{"formula": "ErCoGe (erbium cobalt germanide)", "sg": "P-62m, No. 189", "xc": "r2SCAN meta-GGA", "remark": "4f moments left out; the magnetic order is undecided", "net spin moment [Bohr magnetons per atom]": 0.00}
{"formula": "CoS5Sb2Sr", "sg": "P212121, No. 19", "xc": "r2SCAN meta-GGA", "crystallographic density Dx [g cm⁻³]": 4.39, "ΔE vs. competing phases [meV atom⁻¹]": 73, "cohesive energy Ec [eV atom⁻¹]": 3.72}
{"formula": "MnFe", "sg": "R-3m", "xc": "r2SCAN meta-GGA", "shear modulus G [GPa]": 59, "elastic modulus (E) [GPa]": 152}
{"formula": "Co(H2PO2)Cl·H2O", "sg": "Pbca", "xc": "r²SCAN+U+rVV10", "atomic volume [Å³ per atom]": 11.2, "lab value": "volume = 11.50 Å³/atom (diffraction)"}